First-principles data

monoclinic CsHSe [P2$_1$/m] was studied in r²SCAN, where its cell length a equals 4.976 angstrom, its lattice parameter b equals 5.642 angstrom, its unit-cell edge length c equals 7.520 angstrom, its theoretical density equals 3.435 g cm⁻³, its average nearest-neighbour interatomic distance equals 2.086 angstrom and its conventional-cell β equals 102.9 deg.
Sr2CuO3 [Immm] (-1% uniaxial strain along [001]) was studied in r²SCAN, where its cell length a equals 3.519 angstrom, its lattice parameter b equals 3.943 angstrom, its unit-cell edge length c equals 12.46 angstrom, its theoretical density equals 5.509 g cm⁻³, its average nearest-neighbour interatomic distance equals 2.116 angstrom and its shortest Cu–neighbor distance in the first coordination shell equals 1.924 angstrom. In experiments on Sr2CuO3 (Immm), a = 3.496 Å (X-ray powder diffraction, on the paper's own axes).
monoclinic Ga$_3$AlPSb$_3$ [Cm] was studied in r²SCAN, where its cell length a equals 13.99 angstrom, its lattice parameter b equals 4.226 angstrom, its unit-cell edge length c equals 7.314 angstrom, its theoretical density equals 4.933 g cm⁻³, its average nearest-neighbour interatomic distance equals 2.512 angstrom and its conventional-cell β equals 100.0 deg.
monoclinic Mn$_4$CoGa [C2/m] was studied in GGA-PBEsol (remark: doubtful), where its cell length a equals 7.953 angstrom, its lattice parameter b equals 3.616 angstrom, its unit-cell edge length c equals 4.945 angstrom, its theoretical density equals 8.674 g cm⁻³, its average nearest-neighbour interatomic distance equals 2.391 angstrom and its average distance from Co to its 12 nearest neighbors equals 2.478 angstrom.
Within r²SCAN, tetragonal TiGeO$_4$ [I$\bar{4}$m2] (-1.2% biaxial strain in the (110) plane) is found to have a cell length a of 3.703 angstrom, a unit-cell edge length c of 9.496 angstrom, a theoretical density of 4.708 g cm⁻³, an average nearest-neighbour interatomic distance of 1.886 angstrom, a shortest Ti–neighbor distance in the first coordination shell of 1.918 angstrom and a maximum distance from Ti to its first-shell neighbors of 1.997 angstrom.
SrMgZn2Ge2 [P-3m1] (-1.6% biaxial strain in the (0001) plane) was studied in r²SCAN, where its cell length a equals 4.203 angstrom, its unit-cell edge length c equals 7.996 angstrom, its theoretical density equals 5.267 g cm⁻³, its average nearest-neighbour interatomic distance equals 2.650 angstrom, its shortest Zn–neighbor distance in the first coordination shell equals 2.448 angstrom and its maximum distance from Zn to its first-shell neighbors equals 2.448 angstrom.
tetragonal Sr$_2$SSe [P4/mmm] was studied in r²SCAN, where its cell length a equals 4.357 angstrom, its unit-cell edge length c equals 6.163 angstrom, its theoretical density equals 4.062 g cm⁻³ and its average nearest-neighbour interatomic distance equals 3.081 angstrom.
tetragonal Ta$_3$Mo$_2$Rh [P4/mmm] was studied in r²SCAN, where its cell length a equals 3.216 angstrom, its unit-cell edge length c equals 9.529 angstrom, its theoretical density equals 14.11 g cm⁻³, its average nearest-neighbour interatomic distance equals 2.754 angstrom and its average distance from Ta to its 14 nearest neighbors equals 2.958 angstrom.
orthorhombic Cd$_5$Se$_3$Te$_2$ [Imm2] (-0.8% biaxial strain in the (010) plane) was studied in HSE, where its cell length a equals 4.429 angstrom, its lattice parameter b equals 22.48 angstrom, its unit-cell edge length c equals 6.252 angstrom, its theoretical density equals 5.623 g cm⁻³, its average nearest-neighbour interatomic distance equals 2.690 angstrom and its shortest Cd–neighbor distance in the first coordination shell equals 2.658 angstrom.
rhombohedral In$_7$As$_2$Sb$_5$ [R3m] (-0.75% uniaxial strain along [11-20]) was studied in GGA-PBEsol, where its cell length a equals 4.531 angstrom, its unit-cell edge length c equals 77.62 angstrom, its theoretical density equals 5.671 g cm⁻³, its average nearest-neighbour interatomic distance equals 2.737 angstrom, its shortest Sb–neighbor distance in the first coordination shell equals 2.792 angstrom and its maximum distance from Sb to its first-shell neighbors equals 2.834 angstrom.
3R-tungsten(IV) sulfide [R3m] (+3.6% uniaxial strain along [11-20]) was studied in rev-vdW-DF2, where its cell length a equals 3.183 angstrom, its unit-cell edge length c equals 18.38 angstrom, its theoretical density equals 7.499 g cm⁻³, its average nearest-neighbour interatomic distance equals 2.407 angstrom, its shortest W–neighbor distance in the first coordination shell equals 2.407 angstrom and its maximum distance from W to its first-shell neighbors equals 2.437 angstrom. As measured, unstrained WS2 (3R, R3m) has a = 3.16, c = 18.45 Å and a density of 7.73 g/cm³.
hexagonal HfWN$_2$ [P$\bar{6}$m2] was studied in r²SCAN, where its cell length a equals 3.634 angstrom, its unit-cell edge length c equals 4.389 angstrom, its theoretical density equals 12.91 g cm⁻³, its average nearest-neighbour interatomic distance equals 2.098 angstrom and its average distance from W to its 5 nearest neighbors equals 2.137 angstrom.
IrPdSi2 [Pmc21] was studied in r²SCAN, where its cell length a equals 3.484 angstrom, its lattice parameter b equals 6.100 angstrom, its unit-cell edge length c equals 5.463 angstrom, its theoretical density equals 10.15 g cm⁻³ and its average nearest-neighbour interatomic distance equals 2.410 angstrom.
monoclinic VAu$_5$ [P2/m] (-0.75% biaxial strain in the (001) plane) was studied in r²SCAN, where its cell length a equals 4.145 angstrom, its lattice parameter b equals 4.006 angstrom, its unit-cell edge length c equals 6.533 angstrom, its theoretical density equals 16.71 g cm⁻³, its average nearest-neighbour interatomic distance equals 2.844 angstrom and its shortest V–neighbor distance in the first coordination shell equals 2.841 angstrom.
Within r²SCAN, trigonal AlBNP [P3m1] (+0.75% biaxial strain in the (0001) plane) is found to have a cell length a of 3.181 angstrom, a unit-cell edge length c of 5.293 angstrom, a theoretical density of 2.963 g cm⁻³, an average nearest-neighbour interatomic distance of 1.778 angstrom, a shortest P–neighbor distance in the first coordination shell of 1.985 angstrom and a maximum distance from P to its first-shell neighbors of 1.985 angstrom.
Within GGA-PBEsol, monoclinic Y$_5$B [C2/m] is found to have a cell length a of 6.166 angstrom, a lattice parameter b of 3.534 angstrom, a unit-cell edge length c of 15.18 angstrom, a theoretical density of 4.614 g cm⁻³, an average nearest-neighbour interatomic distance of 3.036 angstrom and an average distance from B to its 6 nearest neighbors of 2.579 angstrom.
Within r²SCAN, orthorhombic lanthanum orthotantalate (-1.2% biaxial strain in the (010) plane) is found to have a cell length a of 3.905 angstrom, a lattice parameter b of 14.89 angstrom, a unit-cell edge length c of 5.581 angstrom, a theoretical density of 7.856 g cm⁻³, an average nearest-neighbour interatomic distance of 2.019 angstrom and a shortest O–neighbor distance in the first coordination shell of 1.897 angstrom. Experimentally, LaTaO4 (Cmc21) has a = 3.931, b = 14.793, c = 5.618 Å (diffraction, on the paper's own axes).
Mg2AsP3 [C2] was studied in HSE, where its cell length a equals 9.016 angstrom, its lattice parameter b equals 7.597 angstrom, its unit-cell edge length c equals 4.434 angstrom, its theoretical density equals 2.709 g cm⁻³, its average nearest-neighbour interatomic distance equals 2.353 angstrom and its conventional-cell β equals 119.1 deg.
monoclinic Mo$_3$WO$_{12}$ [Cm] (at 2 GPa) was studied in r²SCAN, where its cell length a equals 10.67 angstrom, its lattice parameter b equals 10.66 angstrom, its unit-cell edge length c equals 3.907 angstrom, its theoretical density equals 4.962 g cm⁻³, its average nearest-neighbour interatomic distance equals 1.755 angstrom and its shortest Mo–neighbor distance in the first coordination shell equals 1.724 angstrom.
Be3MgSeTe3 [R3m] was studied in HSE, where its cell length a equals 4.013 angstrom, its unit-cell edge length c equals 40.37 angstrom, its theoretical density equals 4.540 g cm⁻³, its average nearest-neighbour interatomic distance equals 2.405 angstrom, its shortest Mg–neighbor distance in the first coordination shell equals 2.667 angstrom and its maximum distance from Mg to its first-shell neighbors equals 2.788 angstrom.
Within r²SCAN, kesterite-type CZGeS is found to have a cell length a of 5.307 angstrom, a unit-cell edge length c of 10.53 angstrom, a theoretical density of 4.407 g cm⁻³ and an average nearest-neighbour interatomic distance of 2.274 angstrom. In the lab, it shows a = 5.343, c = 10.511 Å (295 K, neutron powder Rietveld refinement). In the lab, Cu2ZnGeS4 (orthorhombic wurtz-stannite, Pmn21) shows a density of 4.35 g/cm³ (calculated from X-ray cell).
trigonal InGa$_5$P$_3$Sb$_3$ [P3m1] (-1% biaxial strain in the (11-20) plane) was studied in r²SCAN, where its cell length a equals 4.102 angstrom, its unit-cell edge length c equals 20.42 angstrom, its theoretical density equals 5.101 g cm⁻³, its average nearest-neighbour interatomic distance equals 2.475 angstrom, its shortest Ga–neighbor distance in the first coordination shell equals 2.357 angstrom and its maximum distance from Ga to its first-shell neighbors equals 2.641 angstrom.
trigonal Zr$_3$S$_4$Te$_2$ [P$\bar{3}$m1] (+0.5% biaxial strain in the (0001) plane) was studied in r²SCAN+rVV10, where its cell length a equals 3.787 angstrom, its unit-cell edge length c equals 18.60 angstrom, its theoretical density equals 4.723 g cm⁻³, its average nearest-neighbour interatomic distance equals 2.644 angstrom, its shortest Te–neighbor distance in the first coordination shell equals 2.910 angstrom and its maximum distance from Te to its first-shell neighbors equals 2.910 angstrom.
Within r²SCAN, trigonal Mg$_2$SeTe [P3m1] (-1.5% biaxial strain in the (0001) plane) is found to have a cell length a of 4.325 angstrom, a unit-cell edge length c of 7.226 angstrom, a theoretical density of 3.620 g cm⁻³, an average nearest-neighbour interatomic distance of 2.620 angstrom, a shortest Te–neighbor distance in the first coordination shell of 2.729 angstrom and a maximum distance from Te to its first-shell neighbors of 2.794 angstrom.